DFT results

Calculations on As1 F8 Sc1 [P1̄] with HSE06+D3 yield a formation energy of -3.0 eV atom⁻¹. Calculations on Fe1 Ga2 [I4/mmm] with r2SCAN yield a volume per atom of 13 Å3/atom. Calculations on Ga1 Hf1 O6 Sb1 [P2₁2₁2] with r²SCAN+rVV10 yield a calculated density of 7.81 g cm⁻³, a decomposition energy ΔEd (compound minus competing phases) of 25 meV atom⁻¹ and an E_coh per atom of 5.80 eV atom⁻¹. Calculations on Ir1 O6 Sc2 Sr1 [P2₁/c] with r2SCAN yield a formation energy of -2.8 eV atom⁻¹. Calculations on CuInAsO5 [P4/nmm] with r²SCAN+rVV10 yield a calculated density of 5.42 g cm⁻³, a decomposition energy ΔEd (compound minus competing phases) of 310 meV atom⁻¹, an E_coh per atom of 4.15 eV atom⁻¹ and a density of states at the Fermi energy of 0.21 per eV per atom. With r2SCAN, we obtain for Mn1 N1 V1 [P4/nmm] a volume per atom of 10 Å3/atom. With r2SCAN, we obtain for Mo1 O6 Sc2 [C2/c] (no spin) a calculated Eg^dir of 2.62 eV. With r2SCAN, we obtain for Ni8Ga7Ge [R3] a shear modulus of 78 GPa and a Young's modulus (Y) of 203 GPa. With HSE06, we obtain for Bi1 Cl8 Ta1 [Pnma] a calculated Eg^dir of 3.39 eV. Calculations on TiW3 [Fm-3m] with r²SCAN+DMFT at 600 K with a fixed double counting, paramagnetic yield a DMFT spectral gap in the paramagnetic state of 0.0 eV and a DMFT mass renormalization of 1.04. Calculations on Al1 Cu1 Ga1 N4 P1 [Pc] with HSE06 yield a calculated Eg^dir of 3.65 eV and a calculated Eg^SOC of 3.38 eV. Calculations on B1 Co2 Ni4 [P2₁/c] with r2SCAN yield a volume per atom of 10 Å3/atom. With r2SCAN, we obtain for Fe2 Ga1 Y6 [Immm] a formation energy of -0.1 eV atom⁻¹. Calculations on N3 P1 Zn2 [Cc] with HSE06 yield a calculated energy band gap of 4.1 eV. When N3 P1 Zn2 (Cmc21) is measured, the band gap is 3.7 eV (powder, diffuse reflectance). With r2SCAN, we obtain for Ba4HfIr2O12 [R-3m] a bulk elastic modulus of 117 GPa. Calculations on Li2 Mn2 Te3 [P3̄m1] with r²SCAN+rVV10 yield a total magnetic moment per atom of 0.0 Bohr magnetons per atom. Calculations on Cr2GaGe [Cmcm] with r2SCAN yield a volume per atom of 15 Å3/atom. Calculations on ordered U₂Co₂Ga₀.₅Al₀.₅ [P4/m] with r2SCAN yield a highest magnetic moment on any atom of 1.62 Bohr magnetons, a saturation magnetic polarisation Js of 0.42 T and an absolute spin polarisation at the Fermi level of 12 %. Calculations on H1 N1 O1 Si1 [Cc] with a learned potential, on a structure that the potential relaxed and DFT didn't yield a volume after relaxation with a machine-learning interatomic potential instead of DFT of 11.99 Å3/atom, an E_f (MLIP energy and geometry, not DFT-relaxed) of -1.647 eV atom⁻¹ and an energy relative to competing phases from a machine-learning potential, on a geometry optimized with the potential but not with DFT of 23 meV atom⁻¹. With HSE06, we obtain for chalcopyrite lithium indium sulfide [I4̄2d] a calculated Eg^dir of 3.31 eV. Experiment gives LiInS2 (orthorhombic, Pna21) a band gap of 3.57 eV (direct). Calculations on Mn3 Si1 Ti1 Zr1 (112̄0) [P6₃mc] with r2SCAN yield a work function φ of 3.8 eV. Calculations on YPtAuCd [F-43m] with r²SCAN+rVV10 yield a bulk elastic modulus of 118 GPa. Calculations on Sr2YBiSe5 [Pnma] with r²SCAN+rVV10 yield a total magnetic moment per atom of 0.0 Bohr magnetons per atom. With r2SCAN, we obtain for Y2ZnRuO6 [P21/c] an energetic preference for ferromagnetism over the lowest-lying alternative ordering of -3.6 meV per magnetic atom.